formula & space group & case & expt. & theory & result \\
\hline
CsCl-type ZrRu & - & - & - & PET-OMat-S (machine-learned potential) & longitudinal wave velocity of the polycrystalline aggregate 5.620 km/s; S-wave velocity of the polycrystalline material 2.977 km/s; elastic Debye temperature θ$_D$ 381.6 K \\
NaCl-type InSe & - & - & InSe (hexagonal): Debye temperature 190 K & SevenNet-l3i5 (machine-learned potential) & longitudinal wave velocity of the polycrystalline aggregate 3.369 km/s; S-wave velocity of the polycrystalline material 1.668 km/s; elastic Debye temperature θ$_D$ 187.8 K \\
B2 YZn & Pm-3m & - & Debye temperature 307 K (from the elastic constants, on a single crystal) & PET-OMAD-S (machine-learned potential) & longitudinal wave velocity of the polycrystalline aggregate 4.122 km/s; S-wave velocity of the polycrystalline material 2.272 km/s; elastic Debye temperature θ$_D$ 269.8 K \\
L12 NbZn$_3$ & Pm$\bar{3}$m, #221 & - & - & MACE-MPA-0 (machine-learned potential) & longitudinal wave velocity of the polycrystalline aggregate 6.048 km/s; S-wave velocity of the polycrystalline material 3.359 km/s; elastic Debye temperature θ$_D$ 448.2 K \\
GaP & - & on the lattice of GaAs & unstrained GaP (F-43m): longitudinal speed of sound 6.32 km/s (298 K), transverse speed of sound 3.75 km/s, Debye temperature 446 K (300 K) & MACE-MPA-0 (machine-learned potential) & longitudinal wave velocity of the polycrystalline aggregate 5.062 km/s; S-wave velocity of the polycrystalline material 3.200 km/s; elastic Debye temperature θ$_D$ 365.3 K \\
B$_3$P$_2$N & Cmc2$_1$, #36 & - & - & PBEsol & longitudinal wave velocity of the polycrystalline aggregate 11.97 km/s; S-wave velocity of the polycrystalline material 7.652 km/s; elastic Debye temperature θ$_D$ 1179 K \\
Mo$_6$AlSn & Pm$\bar{3}$, #200 & - & - & PET-MAD-S 1.6 (machine-learned potential) & longitudinal wave velocity of the polycrystalline aggregate 6.082 km/s; S-wave velocity of the polycrystalline material 3.533 km/s; elastic Debye temperature θ$_D$ 464.2 K \\
ordered GaSb$_{0.25}$As$_{0.75}$ & P$\bar{4}$3m, #215 & on the lattice of In4SbAs3 & - & GFN1-xTB (tight binding) & longitudinal wave velocity of the polycrystalline aggregate 3.456 km/s; S-wave velocity of the polycrystalline material 2.170 km/s; elastic Debye temperature θ$_D$ 229.7 K \\
ordered Sn$_{0.1}$Si$_{0.4}$Ge$_{0.5}$ & Cm, #8 & - & - & GFN1-xTB (tight binding) & longitudinal wave velocity of the polycrystalline aggregate 5.446 km/s; S-wave velocity of the polycrystalline material 2.940 km/s; elastic Debye temperature θ$_D$ 339.1 K \\
B3P2As & Imm2 & - & - & PBEsol & longitudinal wave velocity of the polycrystalline aggregate 9.688 km/s; S-wave velocity of the polycrystalline material 6.260 km/s; elastic Debye temperature θ$_D$ 888.4 K \\
antiperovskite MgCo$_3$C & - & - & - & MACE-MPA-0 (machine-learned potential) & longitudinal wave velocity of the polycrystalline aggregate 6.426 km/s; S-wave velocity of the polycrystalline material 3.468 km/s; elastic Debye temperature θ$_D$ 522.6 K \\
Ni & Fm-3m & - & longitudinal speed of sound 5630 m/s (from measured elastic properties), transverse speed of sound 3080 m/s (fcc), Debye temperature 375 K (fcc, mean value) & PET-OMat-S (machine-learned potential) & longitudinal wave velocity of the polycrystalline aggregate 6.045 km/s; S-wave velocity of the polycrystalline material 3.207 km/s; elastic Debye temperature θ$_D$ 483.2 K \\
Cs4SnS4 & P-43m & - & - & PET-MAD-S 1.6 (machine-learned potential) & longitudinal wave velocity of the polycrystalline aggregate 2.679 km/s; S-wave velocity of the polycrystalline material 1.546 km/s; elastic Debye temperature θ$_D$ 151.5 K \\
L12 ScGa$_3$ & Pm$\bar{3}$m, #221 & - & - & SevenNet-l3i5 (machine-learned potential) & longitudinal wave velocity of the polycrystalline aggregate 3.926 km/s; S-wave velocity of the polycrystalline material 1.791 km/s; elastic Debye temperature θ$_D$ 231.4 K \\
HfW$_3$C$_4$ & P$\bar{4}$3m, #215 & - & - & PET-OMAD-S (machine-learned potential) & longitudinal wave velocity of the polycrystalline aggregate 4.892 km/s; S-wave velocity of the polycrystalline material 1.665 km/s; elastic Debye temperature θ$_D$ 238.1 K \\
wurtzite BP & - & - & BP (F-43m): Debye temperature 985 K & rev-vdW-DF2 & longitudinal wave velocity of the polycrystalline aggregate 11.34 km/s; S-wave velocity of the polycrystalline material 7.407 km/s; elastic Debye temperature θ$_D$ 1065 K \\
L12 Cu$_3$Au & - & on the lattice of Co3Au & unstrained Cu3Au (Pm-3m): Debye temperature 284 K & EAM (force field) & longitudinal wave velocity of the polycrystalline aggregate 3.439 km/s; S-wave velocity of the polycrystalline material 1.631 km/s; elastic Debye temperature θ$_D$ 234.7 K \\
rock-salt LaSb & Fm-3m & - & Debye temperature 211 K & MACE-MPA-0 (machine-learned potential) & longitudinal wave velocity of the polycrystalline aggregate 3.869 km/s; S-wave velocity of the polycrystalline material 2.267 km/s; elastic Debye temperature θ$_D$ 228.0 K \\
C15 Laves phase BaPd$_2$ & Fd$\bar{3}$m, #227 & on the lattice of BaRh2 & - & MACE-MPA-0 (machine-learned potential) & longitudinal wave velocity of the polycrystalline aggregate 3.820 km/s; S-wave velocity of the polycrystalline material 1.925 km/s; elastic Debye temperature θ$_D$ 233.6 K \\
Ca$_6$BiSiN$_2$ & Fm$\bar{3}$m, #225 & - & - & MACE-MPA-0 (machine-learned potential) & longitudinal wave velocity of the polycrystalline aggregate 5.072 km/s; S-wave velocity of the polycrystalline material 3.071 km/s; elastic Debye temperature θ$_D$ 351.7 K \\
AuMn & Pm$\bar{3}$m, #221 & on the lattice of VMn & - & SevenNet-l3i5 (machine-learned potential) & longitudinal wave velocity of the polycrystalline aggregate 6.741 km/s; S-wave velocity of the polycrystalline material 2.751 km/s; elastic Debye temperature θ$_D$ 406.2 K \\
C & Fd$\bar{3}$m, #227 & - & longitudinal speed of sound 18.21 km/s (diamond, derived from measured elastic constants), transverse speed of sound 12300 m/s (diamond), Debye temperature 2230 K (diamond) & LDA & longitudinal wave velocity of the polycrystalline aggregate 18.18 km/s; S-wave velocity of the polycrystalline material 12.27 km/s; elastic Debye temperature θ$_D$ 2260 K \\
Cu4Br3Cl & Pm-3m & - & - & PBE & longitudinal wave velocity of the polycrystalline aggregate 3.394 km/s; S-wave velocity of the polycrystalline material 1.319 km/s; elastic Debye temperature θ$_D$ 166.2 K; hole effective mass (harmonic mean over directions) 0.697 m_0 \\
CoAgAl2 & P4/mmm & - & - & PBEsol & longitudinal wave velocity of the polycrystalline aggregate 5.692 km/s; S-wave velocity of the polycrystalline material 3.009 km/s; elastic Debye temperature θ$_D$ 419.3 K \\
Co$_3$Fe & Pm$\bar{3}$m, #221 & on the lattice of Pt3Fe & - & SevenNet-l3i5 (machine-learned potential) & longitudinal wave velocity of the polycrystalline aggregate 4.397 km/s; S-wave velocity of the polycrystalline material 2.086 km/s; elastic Debye temperature θ$_D$ 284.6 K \\
LiW2O6 & Fm-3m & - & - & PET-OMAD-S (machine-learned potential) & longitudinal wave velocity of the polycrystalline aggregate 7.423 km/s; S-wave velocity of the polycrystalline material 4.064 km/s; elastic Debye temperature θ$_D$ 581.1 K \\
Co₃PbN & Pm-3m, no. 221 & - & - & PET-OMat-S (machine-learned potential) & longitudinal wave velocity of the polycrystalline aggregate 4.629 km/s; S-wave velocity of the polycrystalline material 2.453 km/s; elastic Debye temperature θ$_D$ 354.7 K \\
rock-salt MgS & Fm-3m & - & - & PET-OMat-S (machine-learned potential) & longitudinal wave velocity of the polycrystalline aggregate 7.296 km/s; S-wave velocity of the polycrystalline material 4.422 km/s; elastic Debye temperature θ$_D$ 556.7 K \\
NbP & P-6m2 & - & - & PBEsol & longitudinal wave velocity of the polycrystalline aggregate 7.387 km/s; S-wave velocity of the polycrystalline material 4.267 km/s; elastic Debye temperature θ$_D$ 564.8 K \\
Cu & - & - & longitudinal speed of sound 5.01 km/s (298 K), transverse speed of sound 2300 m/s (298 K), Debye temperature 310 K (fcc, X-ray diffraction) & SevenNet-l3i5 (machine-learned potential) & longitudinal wave velocity of the polycrystalline aggregate 4.832 km/s; S-wave velocity of the polycrystalline material 2.121 km/s; elastic Debye temperature θ$_D$ 313.2 K \\
B1 InN & - & - & InN (P63mc): Debye temperature 660 K (298 K) & PBE & longitudinal wave velocity of the polycrystalline aggregate 5.910 km/s; S-wave velocity of the polycrystalline material 3.408 km/s; elastic Debye temperature θ$_D$ 478.6 K \\
ordered Ge$_{0.3}$Si$_{0.7}$ & Imm2, #44 & - & - & GFN1-xTB (tight binding) & longitudinal wave velocity of the polycrystalline aggregate 6.688 km/s; S-wave velocity of the polycrystalline material 3.723 km/s; elastic Debye temperature θ$_D$ 435.9 K \\